According to HSE06@PBE, the (010) surface plane of Sr<sub>3</sub>As<sub>4</sub> (Fdd2) (13.3 Å film) has a VBM depth below vacuum of 3.71 eV.
At the HSE06@PBE level, a sheet of In<sub>2</sub>PBr (Pmn2<sub>1</sub>) (2 layers) (remark: doubtful: the k-points may have missed a band edge, or a crossing of bands) shows a calculated band gap of 0.71 eV.
At the PBEsol level, the (110) surface plane of CaF2-type CoSi<sub>2</sub> (7.5 Å film) shows a work function Φ of 5.03 eV. Measurements on CoSi2 (Fm-3m) find a work function of 4.77 eV (photoemission in ultrahigh vacuum).
According to WC, the (100) surface of Li2GeO3 (Cmc21) (14.4 Å film) has an electron affinity χ of 2.35 eV.
According to PBEsol, TaVP2 (Imm2) (remark: without LO-TO splitting) has an ω<sub>max</sub>(Γ) of 408 1/cm.
At the PBEsol level, the (100) surface of CaSb2 (Cmcm) (11.4 Å film) shows a density of states within about 0.2 eV of the Fermi energy of 0.469 states/eV per atom.
According to revPBE+D3(BJ), a sheet of InSe (R3m) (1 layer) has an electron affinity χ of 4.18 eV. In experiments on InSe (layered, R3m), the electron affinity is 4.45 eV (few layers).
According to PBEsol, a (110) film of SiO<sub>2</sub> (about 11 Å thick, with Se for the outermost O) has an electron affinity χ of 3.98 eV.
At the PBE level, CsCl-type RuTi shows a density of states within about 0.2 eV of the Fermi energy of 0.257 states/eV per atom and a mean Fermi velocity ⟨v<sub>F</sub>⟩ of 7.063 10⁵ m/s.
According to PBE0@PBE, the (0001) surface plane of beta-Si<sub>3</sub>N<sub>4</sub> (7.3 Å film) has an electron affinity χ of 2.98 eV. As measured, Si3N4 (amorphous) has an electron affinity of 2.1 eV.
According to r2SCAN+D3(BJ), the neutral selenium vacancy (next to 3 Ta) in TaMoSe<sub>4</sub> (P-6m2) (24-atom cell) (remark: doubtful: the average over energy may be far from the value at the Fermi level itself, and can even change the other way) has a density of states within about 0.4 eV of the Fermi energy of 0.308 states/eV per atom.
At the r2SCAN level, the (010) surface of VMoGe4 (P21/m) (6.9 Å film) shows a density of states within about 0.2 eV of the Fermi energy of 0.649 states/eV per atom.
According to PBE, R8 Ge (R-3) has a volume of 21.6 Å^3/atom. As measured, Ge (Fd-3m) has a volume of 22.63 Å³/atom (298 K, diffraction).
At the r2SCAN level, a tin dopant on a germanium site (4-fold site) in LaRhGe<sub>3</sub> (I4mm) (1 in 15) shows a density of states within about 0.4 eV of the Fermi energy of 0.303 states/eV per atom.
According to r2SCAN, Na<sub>4</sub>Mg<sub>4</sub>Sb<sub>3</sub>P (Cm) has an electron effective mass m* of 0.16 mₑ.
At the PET-OMat-S+D3(BJ) (machine-learned potential) level, the (010) surface of CaMgSi (Pnma) (4.4 Å film) shows a γ<sub>surf</sub> of 1.12 J/m^2.